First-principles data

When Th₂LaH₆ (space group P-3m1) is calculated with r2SCAN+rVV10, the cell volume per atom is 14.0 Å3/atom.

We ran r2SCAN+rVV10 on KMnBr3 (space group Pnma) and found that its cell volume per atom is 27.8 Å3/atom.

As measured, PrOI (P4/nmm) has a volume of 25.49 Å³/atom (diffraction). We ran r2SCAN+D4 on praseodymium oxide iodide (space group P4/nmm) and found that its cell volume per atom is 26.4 Å3/atom.

When IrMg₂H₅ (space group P4/nmm) is calculated with r2SCAN meta-GGA, the cell volume per atom is 9.1 Å3/atom.

We ran DFT (PBEsol) on VKRb₂Cl₅ (space group P4/mmm) and found that its cell volume per atom is 28.5 Å3/atom.

When Al₂BaSe₄ (space group I422) is calculated with HSEsol, the cell volume per atom is 28.0 Å3/atom.

When NiCsTe₃ (space group P6₃/mmc) is calculated with r2SCAN+rVV10, the cell volume per atom is 34.0 Å3/atom.

When Mn₄BeS₅ (space group P3m1) is calculated with r2SCAN meta-GGA, the cell volume per atom is 19.9 Å3/atom.

When NaPd3O6 (space group C2/m) is calculated with r2SCAN meta-GGA, the cell volume per atom is 14.0 Å3/atom.

We ran r2SCAN meta-GGA on Hf₂BiTlO₆ (space group Pmc2₁) and found that its cell volume per atom is 14.3 Å3/atom.

We ran r2SCAN+D4 on NCl5 (space group R3m) and found that its cell volume per atom is 25.7 Å3/atom.

We ran r2SCAN+rVV10 on MoO₃H₃ (space group P-1) and found that its cell volume per atom is 8.2 Å3/atom.

We ran r2SCAN+D4 on IBrCl2 (space group C2/m) and found that its cell volume per atom is 32.3 Å3/atom.

We ran r2SCAN meta-GGA on CrLiSe₂ (space group Cmmm) and found that its cell volume per atom is 18.5 Å3/atom.

When HfTl₂F₆ (space group Amm2) is calculated with HSE06 hybrid DFT, the cell volume per atom is 18.3 Å3/atom.

We ran DFT (PBE) on AgS4 (space group C2/c) and found that its cell volume per atom is 30.9 Å3/atom.